Calculated properties

Within HSE06@PBE, the Ba3ZnP2S (110) surface [#123] (16.5 Å film) is found to have a calculated band gap of 1.0 eV.
A (111)-oriented film of NiCu2 (about 13 Å thick, with Pt for the outermost Cu) was studied in DFT (PBE), where its calculated band gap equals 0.0 eV.
Within r2SCAN+rVV10, the (001) facet of naquite (FeSi) (15.6 Å film) (remark: doubtful) is found to have a calculated band gap of 0.0 eV. In the lab, bulk FeSi (B20, P213) shows a band gap of 0.06 eV (approximate value).
Within DFT (PBE), ZnSiN2 [#156] is found to have a calculated band gap of 0.8 eV.
monoclinic KO3Cl [#11] was studied in DFT (r2SCAN), where its calculated band gap equals 6.0 eV. When it is measured, the band gap is 8.0 eV (reflection and photoemission yield spectra).
Within PBE0, BaSrGaVO6 [#216] is found to have a calculated band gap of 3.6 eV.
A (010)-oriented film of TiPtSi2 (about 9 Å thick (on the ordered crystal's own axes), with Al for the outermost Si) was studied in DFT (PBE), where its calculated band gap equals 0.0 eV.
Within HSE06@PBE, HfSiC2 [R3m] is found to have a calculated band gap of 2.1 eV.